Compound	Symmetry	Method	Calculated widest DOS gap near the Fermi level E_F [eV]	Calculated energy separation between the highest filled and lowest empty states [eV]	observed
Tl2TeS3	Pnma	LDA	0.931	0.931	smallest direct gap 1.61 eV (UV/Vis/NIR absorption)